Calculated properties

We ran LAK on W3MoSe8 (P-6m2) and found that its directional harmonic mean hole mass ⟨1/m$_h$*⟩⁻¹ is 0.811 m₀.
When Ge5SiN8 (F-43m) (+3% uniaxial strain along [111]) is calculated with DFT (PBEsol), the volume is 9.9 Å³ per atom.
When AlInYN$_3$ (P3m1) (-3% biaxial strain parallel to (0001)) is calculated with r2SCAN meta-GGA, the calculated E$_g$ (direct) is 2.022 eV.
When Pt (Fm-3m) is calculated with DFT (PBE), the C$_{44}$ is 65.58 GPa, the Poisson's ratio (Hill) is 0.396, the longitudinal sound velocity v$_l$ (polycrystalline) is 3.951 km/s, the S-wave velocity of the polycrystalline material is 1.640 km/s and the Debye temperature Θ$_D$ from the average sound velocity is 221.1 K. Experimentally, it has a C44 of 76.5 GPa (single crystal, 300 K), a Poisson's ratio of 0.38 (polycrystal, 295 K), a longitudinal speed of sound of 3900 m/s (298 K), a transverse speed of sound of 1.67 km/s (polycrystal, 293 K) and a Debye temperature of 240 K (fcc).
When Al$_2$O$_3$ (R-3) (+1% uniaxial strain parallel to [0001]) is calculated with HSE06 hybrid DFT, the calculated E$_g$ (direct) is 7.711 eV. As measured, unstrained Al2O3 (α, R-3c) has a band gap of 8.8 eV (direct).
We ran PBE+D3 on SnGe$_2$SiO$_8$ (Immm) (uniaxially strained by +4.5% along [001], zero transverse strain) and found that its average electron effective mass is 0.23 m₀.
We ran PBE+D3(BJ) on Sn4S5Se3 (Cm) (remark: doubtful) and found that its directional harmonic mean hole mass ⟨1/m$_h$*⟩⁻¹ is 0.680 m₀.
We ran SevenNet-l3i5 (machine-learned potential) on MgSrH$_4$ (Cmc2$_1$) (at 4 GPa) and found that its volume is 11.5 Å³ per atom.